Simulation summary

At the rev-vdW-DF2 level, cesium silver indium chloride double perovskite shows a volume of 29 Å³ per atom. In the lab, it shows a volume of 28.68 Å³/atom (213 K, diffraction). According to PBE0, B2 rhodium aluminide has a lattice constant a of 2.969 Å. When RhAl (Pm-3m) is measured, a = 2.986 Å (CsCl type). At the PBE+D3 level, KIn(TeO3)2 (No. 62) shows a volume of 16 Å³ per atom. Experiment gives it a volume of 16.01 Å³/atom (298 K, diffraction). At the vdW-DF3-opt2 level, Pb2O3 (P21/c) shows a lattice constant a of 7.611 Å, a lattice constant b of 5.716 Å, a lattice constant c of 7.854 Å and a cell angle β of 112.89 degrees.